Simulation summary

Calculations on L12 HfRh3 with PET-MAD-S 1.6 (machine-learned potential) yield an atomic volume of 15.0 A^3/atom. Experimentally, it has a volume of 14.96 Å³/atom (diffraction).

With MACE-MPA-0 (machine-learned potential), we obtain for Sn2Ge2SeS2Te (space group P1, No. 1) a bulk modulus B of 18 GPa.

Calculations on wurtzite InAs (space group P6_3mc, No. 186) (+2% uniaxial strain along [1-100], other dimensions held) with GFN1-xTB (tight binding) yield a lowest Γ-point phonon frequency excluding acoustic modes (imaginary reported as negative) of 20.37 cm^-1.

With r2SCAN+D3(BJ), we obtain for In2GaSe4 (space group P3m1, No. 156) (on the lattice of In2GaS4) a DOS within ~0.2 eV of E_F of 0.446 states/eV per atom.

With PBE0@PBE, we obtain for MgZnAl4O8 (space group F-43m, No. 216) (+0.75% biaxial strain in the (001) plane) a calculated bandgap of 6.82 eV.

With PBEsol, we obtain for Ca2HfZrO6 (space group P4/mmm, No. 123) a formation energy per atom of -3.26 eV/atom.

With PBE+D3(BJ), we obtain for WMoS2Se2 (space group P3m1, No. 156) an a-axis lattice constant of 3.213 Å, a c-axis length of 12.41 Å, a mass density of 7.510 g cm⁻³, a mean nearest-neighbour (NN) spacing of 2.448 Å, a minimum distance from Mo to its nearest neighbors of 2.404 Å and a maximum first-shell Mo–neighbour separation r_max of 2.524 Å.

Calculations on SiC (space group P3m1, No. 156) with GW (G₀W₀@PBEsol) yield a calculated min. direct gap of 3.808 eV. In the lab, SiC (3C, F-43m) shows a smallest direct gap of 6.0 eV (298 K).

With r2SCAN, we obtain for Mg2ZnO3 (space group P3m1, No. 156) (-2.4% biaxial strain in the (0001) plane) a hole conductivity effective mass (directional harmonic mean) of 1.099 m0, a strain energy E_s of 9.299 meV per atom and an avg. in-plane stress (+ = tension) of -5.475 GPa.

Calculations on Cd2SnGeO6 (space group R3, No. 146) with PBEsol yield an a-axis lattice constant of 5.405 Å, a c-axis length of 13.45 Å, a mass density of 7.500 g cm⁻³ and a mean nearest-neighbour (NN) spacing of 1.986 Å.

With r2SCAN, we obtain for LiAlHf2O6 (space group P4/mmm) an atomic volume of 12.8 A^3/atom.

With LDA, we obtain for Ge4S2SeTe (space group Pm, No. 6) an electron band mass of 0.21 m0.